Calculated properties

compound	space group	method	result	experiment
rocksalt YS	Fm$\bar{3}$m	PBE	a 5.529 Å	a = 5.487 Å (diffraction)
Sn$_2$SiGeO$_8$	C2	PBEsol	effective mass of electrons 0.46 mₑ	-